Simulation summary

When CrBO3 (R-3c) is measured, the volume is 8.59 Å³/atom (diffraction). With r2SCANh, we obtain for chromium borate in R-3c an average volume per atom of 8.6 Å3/atom. With r²SCAN, we obtain for Sr3N2Te in P4/mmm an average volume per atom of 25.4 Å3/atom. With GGA-PBEsol, we obtain for ScHf2TiN5 in Cm an average volume per atom of 12.0 Å3/atom. Experiment gives HfO2 (P21/c) a volume of 11.53 Å³/atom (diffraction). Calculations on hafnium oxide in P-62m with GGA-PBE yield an average volume per atom of 10.0 Å3/atom. Calculations on Na3WO3N in Pmn2_1 with r2SCAN+rVV10 yield an average volume per atom of 15.5 Å3/atom. Calculations on Ba2Al2ThO7 in C2/c with r²SCAN yield an average volume per atom of 15.7 Å3/atom. With r2SCAN+U, we obtain for LiFeV2O7 in C2 an average volume per atom of 12.1 Å3/atom. With r²SCAN, we obtain for Mn3GeN in Pm-3m an average volume per atom of 12.8 Å3/atom. Calculations on KSbTe2 in C2/c with r2SCANh yield an average volume per atom of 40.9 Å3/atom. Calculations on La4ThP3S2 in I4/mmm with GGA-PBEsol yield an average volume per atom of 25.3 Å3/atom. With HSEsol, we obtain for CaMgTe2 in I-42d an average volume per atom of 37.9 Å3/atom. Calculations on KGaMo2O8 in P-3m1 with r²SCAN yield an average volume per atom of 16.2 Å3/atom. With GGA-PBEsol, we obtain for TiH in Ibam an average volume per atom of 9.5 Å3/atom. Calculations on RbMn2CuAs2 in I4/mmm with r²SCAN yield an average volume per atom of 23.6 Å3/atom. Calculations on Cs2CuCoS2Cl in I-4m2 with r²SCAN yield an average volume per atom of 25.6 Å3/atom. With r²SCAN, we obtain for Be6Nb2VN9 in P1 an average volume per atom of 9.4 Å3/atom. Calculations on NaCuFe2Se3S in P1 with r²SCAN yield an average volume per atom of 24.0 Å3/atom. In experiments on LiInS2 (Pna21), the volume is 22.43 Å³/atom (diffraction). With r²SCAN, we obtain for β-NaFeO2-type lithium thioindate an average volume per atom of 22.9 Å3/atom. Calculations on CdSi4P4Cl2 in P-3m1 with r2SCAN+rVV10 yield an average volume per atom of 21.6 Å3/atom. Measurements on TlSbSe2 (Cmmm) find a volume of 28.21 Å³/atom (diffraction). With r²SCAN, we obtain for TlSbSe2 in P2_1/c an average volume per atom of 29.8 Å3/atom. With GGA-PBE, we obtain for LaRh2Ge2 in I4/mmm an average volume per atom of 19.0 Å3/atom. Calculations on La5FeGe3 in P6_3/mcm with r²SCAN yield an average volume per atom of 28.4 Å3/atom. With GGA-PBE, we obtain for calcium lanthanum sulfide in I-42d an average volume per atom of 23.5 Å3/atom. With r2SCAN+D4, we obtain for P2S18 in C2 an average volume per atom of 27.7 Å3/atom.